Computed values

| Formula | Space group | Case | experimental value | Theory | Remark | Result |
|---|---|---|---|---|---|---|
| ZrS2 | #164 | - | - | vdW-DF-cx | - | lowest optical phonon at the zone centre (negative if imaginary) 156.1 cm⁻¹ |
| PbCdSeTe | #160 | lattice parameters set to HgCdSeTe values | - | r²SCAN | - | density of states within about 0.2 eV of the Fermi level 0.037 states/eV per atom |
| AlBP2 | #164 | - | - | PBE+D3(BJ) | - | volume 14 Å³/atom |
| anatase TiO2 | I41/amd | +2% uniaxial strain along [110] | - | GFN1-xTB (tight binding) | - | energy relative to the unstrained cell 2.313 meV/atom; uniaxial stress, positive in tension 3.648 GPa |
| GaBi | #221 | - | - | WC | - | density of states within about 0.2 eV of the Fermi level 0.559 states/eV per atom |
| Re2FeCu | Pmm2 | -2.4% uniaxial strain along [001] | - | PBE | - | density of states within about 0.2 eV of the Fermi level 0.783 states/eV per atom; mean Fermi velocity 3.663 10⁵ m/s; spin polarisation near the Fermi level -6.73 %; largest spin moment on one atom 1.597 μB; energy relative to the unstrained cell 7.552 meV/atom; uniaxial stress, positive in tension -7.376 GPa |
| SnHf2N4 | #74 | - | - | PBE | - | calculated smallest direct gap 1.673 eV |
| ordered Cd0.5Zn0.5S0.5Se0.5 | #156 | -1.6% [0001] uniaxial strain | - | PBEsol | without LO-TO splitting | top optical phonon 284 cm-1 |
| NiAs-type TiS | - | - | formation enthalpy -269 kJ/mol, or -1.39 eV/atom (hexagonal, 298 K) | PBE | doubtful: it includes the strain energy of another functional's geometry | energy of formation -1.4 eV/atom |
| ordered InAs0.625Sb0.375 | #25 | Pmm2 site ordering, fraction of unlike pairs = 38% | - | PBE | - | energy relative to the Pm order -3.301 meV/atom |
| Pb2HgSe2Te | #71 | - | - | r²SCAN | - | volume 29 Å³/atom |
| PbMg2SeTe2 | #44 | - | - | PET-OMAD-S (machine-learned potential) | - | energy of formation -0.7 eV/atom |
| α′-Ag3In | #221 | - | - | PBE | - | density of states within about 0.2 eV of the Fermi level 0.308 states/eV per atom; mean Fermi velocity 12.22 10⁵ m/s |
| TaTiSi2 | #65 | - | - | RPBE | doubtful: it includes the strain energy of another functional's geometry | energy of formation -0.3 eV/atom |
| Nd3Fe2CoAl6 | #166 | - | - | PBE | - | energy of formation -0.3 eV/atom |
| BaPd2Ge2 | #139 | external pressure of 8 GPa | - | r²SCAN | doubtful | lattice constant c 10.30 Å |
| L10 NiFe | - | input structure: Cmmm, No. 65 | Fe0.5Ni0.5 (alloy, Fm-3m): ordered moment 2.54 μB (single crystal, for Fe, 300 K, disordered, neutron scattering) | PBEsol | - | density of states within about 0.2 eV of the Fermi level 0.634 states/eV per atom; mean Fermi velocity 4.444 10⁵ m/s; spin polarisation near the Fermi level -30.80 %; largest spin moment on one atom 2.527 μB; energy relative to the CsCl type structure -161.9 meV/atom |
| epsilon-FeSi | #198 | +1.6% [111] uniaxial strain | unstrained FeSi (cubic FeSi (B20), P213): smallest direct gap 0.07 eV (single crystal, 7 K, spectroscopic ellipsometry) | HSE03 | doubtful: the step to a band edge, which was taken from another method's bands, may not hold here | calculated smallest direct gap 1.124 eV |
| ordered Hf0.5Zr0.5TaTe4 | #10 | -2.4% [010] uniaxial strain | - | r²SCAN+D3(BJ) | - | longest distance from Hf to its first shell of neighbours 2.859 Å; mean transverse strain 0.548 % |
| ordered Al0.5Ga0.5N | #123 | +1% [110] uniaxial strain | - | r²SCAN | - | energy relative to the unstrained cell 0.781 meV/atom; uniaxial stress, positive in tension 2.790 GPa |
| InGaO3 | #8 | - | - | revPBE | - | hole mass (harmonic mean over directions) 1.880 m_e |
| TiNbO4 | #119 | - | - | PBEsol | - | energy of formation -2.9 eV/atom |
| ordered In0.25Ga0.75Sb | #215 | biaxially strained by -2.25% in the (111) plane | unstrained In0.25Ga0.75Sb (alloy, F-43m): band gap 0.5 eV (polycrystal, 300 K, electrical and optical) | B3LYP | doubtful: the run may have ended in a false, metastable or unconverged electronic or spin state | calculated band gap 0.6 eV |
| LiLaIn6 | #123 | uniaxial [110] strain of +3%, laterally clamped | - | PBEsol | doubtful: the k-mesh, or the interpolation on it, may be too coarse; without LO-TO splitting | top optical phonon 216 cm-1 |
| LiGaO2 | #33 | biaxially strained by +1% in the (010) plane | - | PET-OMat-S (machine-learned potential) | - | energy relative to the unstrained cell 1.143 meV/atom; mean in-plane stress, positive in tension 1.619 GPa |
| MoSSe | P-6m2 | +2% uniaxial strain along [11-20] | - | GFN1-xTB (tight binding) | doubtful: it relaxed to a cell whose proportions differ from the given one's by over 8% | hole mass (harmonic mean over directions) 1.436 m_e; energy relative to the unstrained cell 2.872 meV/atom; uniaxial stress, positive in tension 2.370 GPa |
| Sr2FeTaO6 | #123 | - | - | SevenNet-0 (machine-learned potential) | - | bulk modulus 147 GPa |
| Ni3Sn3Si | Cm | - | - | WC | - | calculated band gap 0.0 eV |
| ordered Ge0.5Sn0.5ZrO4 | #38 | - | - | MACE-MPA-0 (machine-learned potential) | - | energy of formation -2.5 eV/atom |
| YHfCoNi | #26 | +2.4% [100] uniaxial strain | - | PBE | - | volume 18 Å³/atom |
| ReTe2 | - | two-dimensional crystal | - | PBE | - | density of states within about 0.2 eV of the Fermi level 0.732 states/eV per atom; mean in-plane Young's modulus of the sheet 8.08 N/m |
| 1T-PdTe2 | - | - | - | LDA | - | resistivity times mean free path, ρλ (in the basal plane) 11.90 10⁻¹⁶ Ω m²; resistivity times mean free path, ρλ (along c) 13.13 10⁻¹⁶ Ω m² |